MnAl3 in I4/mmm by r2SCAN with spin–orbit coupling => orbital moments (spins along c, Mn) 0.017 μB, orbital moments (spins along a, Mn) 0.016 μB
Zr3Cu2AuAl3 in P-62m, 197Au Mössbauer spectrum by DFT (r2SCAN) => quadrupole splitting (Au) -0.98 mm/s, field gradient Vzz (Au) -9.28 ×10²¹ V/m², field gradient's asymmetry (Au) 0.00
monoclinic Cu10Te4S13 in No. 8, interstitial Cu by hybrid DFT (HSE06) (remark: further charges may be stable) => transition level above valence band (+1/-1) 1.11 eV, transition level below conduction band (+1/-1) 0.14 eV
IrBr3Cl in Cc by r2SCAN+rVV10 => field gradient Vzz (Ir) -13.9 ×10²¹ V/m², field gradient's asymmetry (Ir) 0.26, quadrupole coupling size (Ir) 275 MHz, highest NQR line (Ir) 139 MHz
orthorhombic La4Al3Sn in No. 25, Mössbauer hyperfine parameters of 119Sn by DFT (r2SCAN) => isomer shift against CaSnO3 or SnO2 (Sn) 1.82 mm/s, quadrupole splitting (Sn) 0.63 mm/s, field gradient Vzz (Sn) -7.31 ×10²¹ V/m², field gradient's asymmetry (Sn) 0.54
monoclinic CaAg2RhF8 in No. 10 by DFT (r2SCAN) => spin wave stiffness 191 meV Å², exchange stiffness 0.46 pJ/m
Cs2La10Os2Br17 in C2/m by r2SCAN+rVV10 => net moment 0.00 μB per atom
monoclinic La8Ru2In in No. 12 by DFT (r2SCAN) => field gradient Vzz (Ru) 6.83 ×10²¹ V/m², field gradient's asymmetry (Ru) 0.77, quadrupole coupling size (Ru) 75.9 MHz, highest NQR line (Ru) 20.9 MHz, field gradient Vzz (In) 3.51 ×10²¹ V/m², field gradient's asymmetry (In) 0.64
Ba2Pt2Au in Immm by DFT (r2SCAN) => field gradient Vzz (Au) -37.6 ×10²¹ V/m², field gradient's asymmetry (Au) 0.80, quadrupole coupling size (Au) 497 MHz, highest NQR line (Au) 274 MHz
triclinic Mn3CrP6Te2O24 in No. 1 by r2SCAN+U => hole mass (at 2° from [101]) 16 m_e
Ba6Te5Se in C2/m by HSE06 with spin–orbit coupling => undoped conductivity over relaxation time (900 K) 2.4e-05 ×10¹⁸ per Ω m s
tetragonal NiPdPtCu in No. 99 by r2SCAN with spin–orbit coupling => orbital moments (spins along a, Pt) 0.099 μB, orbital moments (spins along a, Cu) -0.005 μB
monoclinic Pd6AuZn in No. 12, Mössbauer hyperfine parameters of 197Au by DFT (r2SCAN) => quadrupole splitting (Au) -0.17 mm/s, field gradient Vzz (Au) -1.54 ×10²¹ V/m², field gradient's asymmetry (Au) 0.61
tetragonal BaSrCu2Se2F2 in No. 99, vanadium dopant on a Cu site, in the growth that favours it most by r2SCAN with HSE06 band edges => formation energy with Fermi level at valence band top (charge -4) 13.64 eV
tetragonal CaMnSi in No. 129 by r2SCAN with spin–orbit coupling => orbital moments (spins along c, Mn) 0.009 μB, orbital moments (spins along a, Mn) 0.010 μB
ZrNbMn in I4mm by DFT (r2SCAN) => Curie temperature 868 K, mean field temperature 1120 K, Curie Weiss temperature 1120 K, magnon bandwidth 384 meV, spin wave stiffness 867 meV Å², exchange stiffness 15 pJ/m
monoclinic Co(SO4)2 in No. 12, at 300 K by r2SCAN+U+rVV10 => lattice thermal conductivity 6.2 W/(m K), isotopically pure lattice thermal conductivity 6.2 W/(m K), lattice thermal conductivity in 100 nm grains 5.1 W/(m K), lattice thermal diffusivity 2.9 mm²/s, heat capacity weighted anharmonic linewidth percent of frequency 1.5
rhombohedral Sc2NiIr3 in No. 166, Mössbauer hyperfine parameters of 193Ir by DFT (r2SCAN) => quadrupole splitting (Ir) -4.03 mm/s, field gradient Vzz (Ir) -24.8 ×10²¹ V/m², field gradient's asymmetry (Ir) 0.57
TlMnCrI6 in P312 by r2SCAN with spin–orbit coupling => magnetic anisotropy constant -0.54 MJ/m³, magnetic anisotropy energy -0.58 meV per magnetic atom
hexagonal La3IrIn3Ge2 in No. 189 by DFT (r2SCAN) => field gradient's asymmetry (La) 0.92, field gradient Vzz (Ir) 7.08 ×10²¹ V/m², field gradient's asymmetry (Ir) 0.00
marcasite-type OsSb2 by revTPSS => volume 21.2 Å³ per atom [expt.: volume 20.95 Å³/atom (diffraction)]
diamond cubic Si in No. 227, Bi-Pt pair (Bi_Si–Pt_Si) by hybrid DFT (HSE06) => binding energy (positive if they attract) (Fermi level at the conduction band's bottom) 0.70 eV
tetragonal YZrAu4Zn2 in No. 123, Mössbauer hyperfine parameters of 197Au by DFT (r2SCAN) => quadrupole splitting (Au) -0.31 mm/s, field gradient Vzz (Au) -2.80 ×10²¹ V/m², field gradient's asymmetry (Au) 0.52
monoclinic CrTiSe4 in No. 10 by r2SCAN with spin–orbit coupling => magnetic anisotropy constant 0.0083 MJ/m³, magnetic anisotropy energy 0.0066 meV per magnetic atom
monoclinic Ba2Ni2In in No. 12 by r2SCAN+rVV10 => field gradient Vzz (Ba) -5.27 ×10²¹ V/m², field gradient's asymmetry (Ba) 0.55, quadrupole coupling size (Ba) 30.1 MHz, highest NQR line (Ba) 15.8 MHz, field gradient Vzz (Ni) 4.47 ×10²¹ V/m², field gradient's asymmetry (Ni) 0.01
orthorhombic PbVO2(SeO3)F in No. 61, on the r2SCAN structure by G₀W₀@r2SCAN => calculated band gap 4.69 eV [expt.: PbVO2(SeO3)F (orthorhombic): band gap 2.69 eV]
hexagonal La2O3 in P-3m1, W on La's site, in the growth that favours it most by r2SCAN with HSE06 band edges (remark: further charges may be stable) => formation energy with Fermi level in mid gap 0.58 eV
rhombohedral CaZn(CO3)2 in No. 148, Al dopant on a Zn site, in the growth that favours it most by r2SCAN with HSE06 band edges (remark: further charges may be stable) => formation energy with Fermi level at valence band top (charge 0) 1.76 eV
hexagonal BaAu2Zn3 in No. 191 by DFT (r2SCAN) => quadrupole coupling size (Au) 155 MHz, highest NQR line (Au) 77.3 MHz
Sr3IrSn3 in C2/m by DFT (r2SCAN) => field gradient Vzz (Ir) 15.7 ×10²¹ V/m², field gradient's asymmetry (Ir) 0.23, quadrupole coupling size (Ir) 310 MHz, highest NQR line (Ir) 156 MHz
orthorhombic Y2TiO5 in No. 62, neutral Ti vacancy, Ti-rich by DFT (r2SCAN) => defect formation energy 13.82 eV
Sc8SbTe3 in Pm by DFT (r2SCAN) => electrons outside the atoms per formula unit 0.20